Computed values

[MACE-MPA-0+D3(BJ) (machine-learned potential)] ordered Si1.5Ge1.5N4 [Cc, monoclinic]: formation energy = -0.74 eV per atom
[PBEsol] zincblende zinc(II) selenide(110) surface, 10.0 Å thick film: electron affinity = 3.87 eV [experiment: electron affinity 4.12 eV ((110) face, photoemission ionisation energy minus band gap)]